Simulation summary

compound	symmetry	system	functional	remark	result	measured
monoclinic H2B2P2O7	No. 15	gap: G0W0	the Bethe-Salpeter equation (on r²SCAN's bands)	-	E_b^BSE (lowest singlet exciton) 1.481 eV; first bright exciton energy above S_1 28 meV; E(first non-dark singlet) − E(S_1) 0.000 meV; total oscillator strength per unit volume of the lowest-energy bright exciton 0.17 per nm³; f_osc (first bright exciton, optimal polarization) 0.5 per nm³; singlet–triplet energy gap ΔE_ST 241.1 meV	-
In3AsSe3	P3m1	-	r²SCAN with spin-orbit coupling	-	electronic band gap (r2SCAN meta-GGA, SOC included) 0.00 eV; topological E_g (r2SCAN) 0.00 eV	-
monoclinic ordered SClI	No. 15	-	rev-vdW-DF2	-	mean atomic volume 36.5 Å³/atom	-
orthorhombic Pd3V2S8	No. 55	-	r2SCAN meta-GGA	-	net spin moment 0.00 μB/atom	-
PtTaTe5	Cmcm	-	r²SCAN+rVV10	-	transport spin polarization (negative if minority spins dominate) 0.0 %; v_F (rms) 7.27 10⁵ m/s; lowest plasma frequency ω_p along any direction 0.92 eV; ρλ 40.2 10⁻¹⁶ Ω m²; ρ × λ (best axis) 22.9 10⁻¹⁶ Ω m²; product of bulk resistivity and mean free path along the least favourable axis 293.4 10⁻¹⁶ Ω m²	-
orthorhombic indium(I) iodide	No. 63	-	HSE06 with spin-orbit coupling where it matters	-	m_e* 0.24 mₑ	-
orthorhombic MgAgGa	No. 62	-	r2SCAN meta-GGA	-	planar-surface α_s 30 %; −ε_1/ε_2 at 350 nm 1.42; reflectivity at 350 nm 74 %; light transmittance τ_v of a layer of thickness 10 nm under daylight illumination 15 %; polarization contrast in reflectance at 350 nm 3 points; plasma frequency anisotropy ω_p,mid/ω_p,max along the principal axes 0.93	-
triclinic KNb2Cl11	No. 2	-	r²SCAN+rVV10 with independent particles and HSE06's gap	-	ion-clamped dielectric constant within the independent-particle approximation (IPA) 4.20; Abbe number 10.6; difference in optical absorption threshold between polarizations 0.07 eV; photovoltaic efficiency limit for an absorber thickness of 500 nm 1.5 %; α at λ = 589 nm 0.00 per μm	-
monoclinic PbSn2P3	No. 12	-	HSE06 hybrid DFT	-	theoretical electronic band gap 0.00 eV	-
orthorhombic CaYPtSi3	No. 44	-	r2SCAN meta-GGA	-	theoretical density 5.75 g/cm³; cohesive energy 5.20 eV atom⁻¹; electronic density of states at the Fermi level N(E_F) 0.47 per eV per atom	-
tetragonal Zr2Au2In	No. 127	-	r2SCAN meta-GGA	-	spectral bandwidth of optical hyperbolicity 0.00 eV; metric chroma (C*) 1; lightness index L* 78; a* (+ red, − green) -1; color coordinate b* 1; smallest principal value of ħω_p 2.90 eV	-
cubic La3AlBr3	No. 221	-	phonons alone in PBEsol, at 300 K	-	300 K mean free path of conduction electrons 19.1 nm	-
BaCdCl4	I41/a	-	r²SCAN+D3	-	mean atomic volume 29.4 Å³/atom	-
rhombohedral Ti3N2H	No. 160	-	PBEsol with the coupling to phonons	-	linear specific heat coefficient 7.92 mJ/(mol K²)	-
orthorhombic CsLuGeO4	No. 33	-	r2SCAN meta-GGA	-	mean atomic volume 20.7 Å³/atom	-
monoclinic ordered GaI0.5Cl3.5	No. 5	-	r²SCAN+D4	-	electric field gradient V_zz at the I site 206.82 10²¹ V/m²; iodine quadrupole asymmetry parameter 0.01; highest ν_NQR(¹²⁷I) 1032.2 MHz	-
monoclinic ZrSe2S	No. 11	-	r²SCAN+rVV10	without LO-TO splitting	ω_max(Γ) 341 cm^-1	-
Li2CdS2	P-3m1	-	HSE06 hybrid DFT	-	theoretical minimum direct energy gap 3.80 eV	-
CsGaS2-mC16	C2/c	-	r2SCAN meta-GGA	-	ΔH_f -1.25 eV atom⁻¹	-
orthorhombic LaIrAlSi	No. 63	-	DFT (PBEsol)	-	electron-phonon-coupling-weighted log-average phonon energy 10.9 meV; clean-limit London penetration depth 59 nm; coherence length ξ of the defect-free superconductor 96 nm; superconducting gap anisotropy on the Fermi surface 33 %; electron–phonon coupling constant times mean square phonon energy 226 meV²	-
triclinic strontium germanate	No. 2	-	HSE06 hybrid DFT	-	theoretical minimum direct energy gap 5.51 eV	SrGeO3 (cubic perovskite, Pm-3m): smallest direct gap 3.5 eV
orthorhombic tellurium dioxide	No. 43	-	HSE06 hybrid DFT	-	high-frequency dielectric constant ε_∞ 4.05; minimum optical phonon frequency at q = 0 135 cm^-1; maximum zone-center phonon frequency with LO-TO splitting 789 cm^-1	TeO2 (alpha, tetragonal paratellurite, P41212): electronic permittivity 5.38 (single crystal, along c, 300 K, FT-IR reflectance)
antiperovskite Co3PdN	-	-	r2SCAN meta-GGA	-	theoretical density 9.06 g/cm³; formation energy with respect to competing phases -8 meV atom⁻¹; cohesive energy 4.63 eV atom⁻¹; electronic density of states at the Fermi level N(E_F) 0.77 per eV per atom	-
cubic perovskite rubidium magnesium fluoride	-	-	r2SCAN meta-GGA	-	ΔH_f -3.54 eV atom⁻¹	-
trigonal scandium bromide	No. 162	-	HSE06 hybrid DFT	-	theoretical electronic band gap 4.22 eV	ScBr3 (R-3): optical gap 3.5 eV (p to d band edge, approximate, optical absorption)
monoclinic BeSi2CN2	No. 8	-	r²SCAN, averaged at 300 K	-	avg. m_h* 0.71 mₑ	-
NbTe4	P4/mcc	-	r²SCAN+rVV10	-	smallest principal value of ħω_p 1.93 eV; planar-surface α_s 56 %; color coordinate difference a* − b* 1	-
rhombohedral YScCCl2	No. 160	-	r²SCAN+rVV10	-	net spin moment 0.00 μB/atom	-
cubic Rb2GeBr6	No. 225	-	r2SCAN meta-GGA	-	theoretical density 4.08 g/cm³; formation energy with respect to competing phases 21 meV atom⁻¹; cohesive energy 2.74 eV atom⁻¹	-
CsSm2CuSe4	Cmcm	-	HSE06 hybrid DFT	4f levels left out	theoretical minimum direct energy gap 1.80 eV	-
hexagonal Ba2AsCl	No. 194	-	r²SCAN+rVV10	-	net spin moment 0.00 μB/atom	-
orthorhombic RbCuO	No. 62	-	r²SCAN+rVV10	-	theoretical density 4.12 g/cm³; formation energy with respect to competing phases 12 meV atom⁻¹; cohesive energy 3.66 eV atom⁻¹	-